Calculated properties

HSEsol gives NaAsSe₂ (Pbca, No. 61) a computed minimum vertical gap between the valence and conduction bands of 1.70 eV. Measurements on NaAsSe2 (Pc) find a band gap of 1.75 eV (powder, optical absorption edge). RPBE gives double perovskite strontium aluminum niobate a formation energy of -2.8 eV atom⁻¹. HSE06 hybrid DFT predicts that fluorite-type CoSi2 (Fm-3m) has an atomic volume of 12 Å³/atom. Experiment gives it a volume of 12.87 Å³/atom (diffraction). G0W0 and the Bethe-Salpeter equation, for the lowest exciton, which may be dark or indirect gives Ba3MgTa2O9 (P-3m1) (on the r2SCAN structure) (remark: estimated for the indirect exciton, with the direct one at 4.90 eV) a computed optical gap of 4.66 eV.